At the HSEsol level, a two-dimensional (2D) nanosheet of ZrSn₃Se₈ (P3̄m1) (2 layers) shows a valence band maximum below the vacuum level of 6.66 eV.

According to DFT-LDA, a two-dimensional (2D) nanosheet of ordered ZrSSe₀.₅Te₀.₅ (Pm) (1 layer) (remark: doubtful) has a work function of 5.18 eV.

At the GGA-PBE level, a two-dimensional (2D) nanosheet of HfTe₂ shows a work function of 4.72 eV.

At the PET-OMat-S (machine-learned potential) level, SrSi2 (P4332) shows a formation energy per atom of -0.34 eV/atom. Measurements on SrSi2 (I41/amd) find a formation enthalpy of -120.9 kJ/mol (298 K, Knudsen effusion mass spectrometry and weight loss).

According to SevenNet-0 (machine-learned potential), the (110) surface of RuCoPtNi (P4mm) (3.7 Å film) has a surface formation energy of 1.91 J m⁻².

At the rev-vdW-DF2 level, a two-dimensional (2D) nanosheet of Ge₂BiSb₃Te₈ (Pm) (1 layer) (remark: doubtful) shows an EA of 4.40 eV.

At the r2SCAN+D4 level, a sheet of rhombohedral Sb2Se3 (R-3m) (2 layers) shows a valence band maximum below the vacuum level of 5.34 eV. In experiments on Sb2Se3 (orthorhombic, Pbnm setting, Pnma), the ionisation energy is 5.13 eV ((100) face, XPS valence band edge and secondary electron cut-off).

At the GGA-PBE level, Bi substituting for Hf (site 2 of 2) in Hf2TiNbN4 (P2/m) (1 in 8) shows an electronic density of states near the Fermi level (within about 0.4 eV) of 0.391 states/eV per atom.

At the HSE06 hybrid DFT level, Mg2ZnCd3O6 (Cm) shows a computed band-gap energy of 1.82 eV.

According to DFT-LDA, the HfTi₂Fe (110) surface (P4/mmm) (6.3 Å film) (remark: doubtful) has a surface formation energy of 2.09 J m⁻².

At the DFT-LDA level, tantalum substituting for niobium in TiNbCuAl₅ (P4/mmm) (1 in 4) (remark: doubtful: it includes the strain energy of another functional's geometry) shows a substitutional energy of 0.31 eV.

According to r2SCAN+SOC, the (110) surface of Na2CdPb (F-43m) (8.0 Å film) has a work function of 3.08 eV.

According to GGA-PBE, a neutral Hf vacancy in HfO2 (P42/nmc) (24-atom cell) has a mean radial shift ⟨Δr⟩ of the defect's first neighbours (negative if inward) of 0.122 Å and a largest displacement magnitude among host-lattice atoms of 0.190 Å.

According to GGA-PBE, ordered Mg₀.₅Cd₀.₅Sc₂Al (R3̄m) has an electronic density of states near the Fermi level (within about 0.4 eV) of 0.679 states/eV per atom.

At the GGA-PBEsol level, the ordered Ge₀.₅SiSn₀.₅C (112̄0) surface (P3m1) (7.0 Å film) shows a surface formation energy of 1.05 J m⁻².

According to GGA-PBEsol, Cu substituting for Zn in wurtzite ZnSe (P63mc) (under +2% of biaxial strain in the (0001) plane, 5.56% Cu) (remark: doubtful) has a net spin magnetic moment per cell of 0.246 μ_B and a maximum spin magnetic moment on a single atom of 0.073 μ_B.

At the MACE-MPA-0 (machine-learned potential) level, a neutral silicon vacancy in 3C-SiC (F4̄3m) (54-atom cell, C-rich) shows an E_f of 5.56 eV.

At the GGA-PBE level, a neutral nitrogen vacancy in InGaNAs (P3m1) (36-atom cell) shows an electronic density of states near the Fermi level (within about 0.4 eV) of 0.157 states/eV per atom.

At the r2SCAN meta-GGA level, the HfMoSi (100) surface (Pnma) (10.4 Å film) (remark: doubtful: it includes the strain energy of another functional's geometry) shows a surface formation energy of 3.14 J m⁻².

According to rVV10, As substituting for Te in WVSe2Te2 (P-6m2) (1 in 8) has a substitutional energy of 0.52 eV.

At the GGA-PBEsol level, the IrSbTe (100) surface (Pca2₁) (9.6 Å film) shows a valence band maximum below the vacuum level of 4.75 eV.

According to GGA-PBE, In₂Al₄As₃P₃ (P3m1) has a harmonic mean of the directional hole effective masses of 0.247 m0.

According to GGA-PBE, scandium substituting for tantalum (8-fold site) in hexagonal Ta₅Si₃ (1 in 20) (remark: doubtful: it includes the strain energy of another functional's geometry) has a substitutional energy of 0.24 eV.

At the GGA-PBE level, Fe2Co3Ni3 (Pmmm) shows a V/N of 11.1 Å³ per atom.

According to GGA-PBEsol, ordered In₀.₅Ga₁.₅O₃ (Cm) has a length of lattice vector a of 11.46 Å, a b-axis lattice constant of 3.174 Å, a lattice parameter c of 6.750 Å and a conventional unit cell angle β of 108.6 degrees.

According to WC, N substituting for O (next to 3 Mg and 1 Zn) in Mg2Zn3O5 (Imm2) (10% N) has a net spin magnetic moment per cell of 1 μ_B and a maximum spin magnetic moment on a single atom of 0.728 μ_B.

According to GGA-PBE, germanium substituting for nitrogen (site 3 of 4) in Sc₅InN₆ (Cmmm) (1 in 12) has a substitutional energy of 5.85 eV.

According to GGA-PBE, the ordered In₀.₈Al₀.₂Sb (100) surface (Imm2) (6.9 Å film) has an EA of 4.32 eV.

At the MACE-MPA-0 (machine-learned potential) level, the FePt₂Ni (110) surface (Pmmm) (6.5 Å film) shows a surface formation energy of 1.73 J m⁻².

At the GGA-PBEsol level, silicon substituting for aluminum in CoAl₃ (Pm3̄m) (1 in 24) shows a length of lattice vector a of 3.756 Å, an average nearest-neighbor distance at the 12-coordinate dopant site of 2.633 Å and a volumetric strain based on volume per atom of -0.538 %.

According to GGA-PBEsol, Ta₂NbC₃ (P3̄m1) has a length of lattice vector a of 3.143 Å, a lattice parameter c of 7.691 Å, a calculated density of 12.39 g/cm3, a mean nearest-neighbour distance of 2.216 Å and a shortest interatomic contact of 2.211 Å.

At the DFT-LDA level, the ordered PtGe₀.₅Si₀.₅ (010) surface (P2₁/m) (7.3 Å film) (remark: doubtful: it includes the strain energy of another functional's geometry) shows a surface formation energy of 1.60 J m⁻².